First-principles data

| Compound | Symmetry | System | Theory | Mean atomic volume [A^3/atom] | observed |
|---|---|---|---|---|---|
| chalcopyrite zinc silicon arsenide | - | pressurized to 6 GPa | PBEsol | 20 | - |
| CeMnGe | P4/nmm | - | HSEsol | 18 | - |
| AgIn3As2S2 | P-4m2 | pressurized to 1.5 GPa | PBEsol | 25 | - |
| Sn2Ge4SeTe5 | P3m1 | - | PET-MAD-S 1.6 (machine-learned potential) | 29 | - |
| hafnium silicate | I4_1/amd | (001) plane strained biaxially by +3% | LDA | 11 | unstrained HfSiO4 (I41/amd): volume 10.73 Å³/atom (diffraction) |
| La2AuCuGe2 | P3m1 | - | PBEsol | 22 | - |
| Sr6Te4SSe | C2/m | - | r²SCAN+D3(BJ)-ATM | 34 | - |
| NaAlSiSe4 | I-4 | - | HSE12 | 26 | - |
| VTi2SiC4 | P3m1 | uniaxially strained by -1% along [11-20] | PBEsol | 12 | - |
| Ga3AlPAs3 | P3m1 | - | r²SCAN | 22 | - |
| B6P2AsSb3 | P3m1 | (10-10) plane strained biaxially by -2.4% | r²SCAN+rVV10 | 14 | - |
| TiSiO4 | Cmmm | - | N12 | 9 | - |